{"compound": "RbMnHfF7", "space_group": "Cm", "method": "r2SCAN+U", "calculated density [g/cm3]": 5.04}
{"compound": "orthorhombic Be2B2O5", "space_group": "Ima2", "system": "start: r²SCAN", "method": "G₀W₀@r2SCAN", "smallest direct energy gap from single-shot GW with r²SCAN orbitals and eigenvalues [eV]": 9.27, "ΔEg (direct minus fundamental, G0W0 from r²SCAN) [eV]": 0.31}
{"compound": "hexagonal AgSrSb", "space_group": "P6_3/mmc", "method": "HSE06", "total magnetic moment per atom [μB/atom]": 0.00}
{"compound": "LaTh2PS4", "space_group": "Pna21", "system": "gap: G0W0, wavelength: 589, thickness: 500", "method": "r2SCAN+rVV10", "calculated Kane energy at the minimum direct band gap [eV]": 0.17}
{"compound": "tetragonal lead(II) selenate (PbSeO4)", "space_group": "I4_1/a", "method": "HSE06", "calculated electronic band gap [eV]": 4.46, "expt.": "PbSeO4 (P21/c): band gap 4.3 eV (powder, diffuse reflectance)"}
{"compound": "rhombohedral ordered Mg0.5Cd0.5Te", "space_group": "R3m", "method": "r2SCAN+rVV10", "V/N [Å3/atom]": 34.0}
{"compound": "tetragonal ordered Ba1.5Ca0.5Hg", "space_group": "P4/mmm", "method": "r2SCAN", "V/N [Å3/atom]": 42.0}
{"compound": "orthorhombic Zn2La", "space_group": "Imma", "method": "r2SCAN", "calculated density [g/cm3]": 6.75, "energy above the lowest-energy combination of other phases [meV/atom]": -47, "cohesive energy [eV/atom]": 2.69, "N(EF) [per eV per atom]": 0.87}
{"compound": "orthorhombic OsNiRe2", "space_group": "Ama2", "method": "r2SCAN", "V/N [Å3/atom]": 13.4}
{"compound": "hexagonal AlTi6Ge", "space_group": "P-6m2", "method": "r2SCAN", "total magnetic moment per atom [μB/atom]": 0.00}
{"compound": "LuTaO4", "space_group": "P4/nbm", "method": "r2SCAN", "V/N [Å3/atom]": 10.8, "expt.": "LuTaO4 (P2/c): volume 11.92 Å³/atom (diffraction)"}
{"compound": "CsBiFeI7", "space_group": "R3m", "method": "PBE", "calculated density [g/cm3]": 4.27, "energy above the lowest-energy combination of other phases [meV/atom]": 32, "cohesive energy [eV/atom]": 2.31}
{"compound": "tetragonal MnCs3O4", "space_group": "I-42m", "method": "PBE", "V/N [Å3/atom]": 24.8}
{"compound": "tetragonal Pt4RhCe2Si3", "space_group": "P4/nmm", "method": "r2SCAN", "calculated density [g/cm3]": 11.62, "energy above the lowest-energy combination of other phases [meV/atom]": 55, "cohesive energy [eV/atom]": 6.13, "N(EF) [per eV per atom]": 0.75}
{"compound": "Rb2SnBr5Cl", "space_group": "Cm", "method": "vdW-DF3-opt2", "calculated density [g/cm3]": 4.13, "energy above the lowest-energy combination of other phases [meV/atom]": 33}
{"compound": "rhombohedral LuTlS2", "space_group": "R-3m", "method": "r2SCAN+rVV10", "ΔHf [eV/atom]": -1.70}